First-principles data

Compound & Space group & Method & Longitudinal sound speed [km s⁻¹] & Shear sound velocity [km s⁻¹] & T_Debye [K] & experiment \\
\hline
cubic aluminium phosphide & - & RPBE & 7.91 & 4.55 & 539 & Debye temperature = 687 K (300 K) \\
layered perovskite distrontium ruthenate & I4/mmm & MS2 & 6.43 & 3.52 & 484 & Debye temperature = 414 K (polycrystal, calorimetric) \\
Ti2GeC MAX phase & - & SCAN & 7.58 & 4.54 & 633 & Debye temperature = 728 K (211 MAX phase, from elastic constants) \\
cubic lead(II) fluoride & Fm-3m & LDA & 3.83 & 1.75 & 231 & longitudinal speed of sound = 3.431 km/s (fluorite, single crystal, 300 K, Hill average of single-crystal constants, ultrasonic pulse), transverse speed of sound = 1.72 km/s (fluorite, polycrystal), Debye temperature = 219 K (cubic) \\
B3 aluminum arsenide & - & BEEF-vdW & 5.82 & 3.39 & 387 & longitudinal speed of sound = 5.7 km/s (approximate, derived from GaAs/AlAs superlattice line frequencies with elastic model, along growth axis, Raman folded acoustic phonons), Debye temperature = 417 K (sphalerite) \\
Mn2SiO4 & Pnma & r2SCAN+U & 6.96 & 3.58 & 525 & longitudinal speed of sound = 6.99 km/s (300 K, isotropic average, from elastic constants), transverse speed of sound = 3.634 km/s (300 K, isotropic average, from elastic constants), Debye temperature = 535 K (300 K, from elastic constants, derived from measured elastic moduli at T) \\
beta-pyrochlore RbOs2O6 & - & vdW-DF-cx & 5.91 & 3.45 & 466 & Debye temperature = 230 K (beta-pyrochlore, powder, 1 K, calorimetric, specific heat) \\
cubic AuIn2 intermetallic & Fm-3m & vdW-DF3-opt2 & 2.93 & 1.36 & 158 & Debye temperature = 187 K (CaF2 type, calorimetric, from 1.4-4.2 K heat capacity, low-temperature calorimetry) \\
cubic zinc telluride & F-43m & revTPSS & 3.71 & 2.03 & 218 & longitudinal speed of sound = 3.8 km/s (298 K), Debye temperature = 223 K (zincblende, from elastic constants, low-temperature limit) \\
cubic LaTi2Al20 intermetallic & Fd-3m & rev-vdW-DF2 & 7.17 & 4.36 & 554 & - \\
NaCl-type yttrium monosulfide & - & rVV10 & 5.72 & 2.98 & 334 & longitudinal speed of sound = 5.794 km/s (single crystal, isotropic average of ultrasonic single-crystal elastic constants), transverse speed of sound = 3.18 km/s (from the elastic constants, on a single crystal), Debye temperature = 358 K (single crystal, calorimetric, low-temperature specific heat) \\
LuNiC2 & Amm2 & vdW-DF2 & 5.30 & 3.02 & 426 & LuNiC2 (monoclinic CDW superstructure, Cm): Debye temperature = 500 K (single crystal, calorimetric, low temperature specific heat) \\